We ran LAK on rock-salt TaC (Fm-3m, #225) (under biaxial strain of -1.2% in the (111) plane) and found that its volume is 11.2 Å³/atom. In the lab, unstrained TaC (Fm-3m) shows a volume of 11.04 Å³/atom (diffraction).

When Na3Sc3Ga2N6 (P-6) (+0.8% biaxial strain in the (0001) plane) is calculated with DFT-PBEsol, the volume is 13.3 Å³/atom.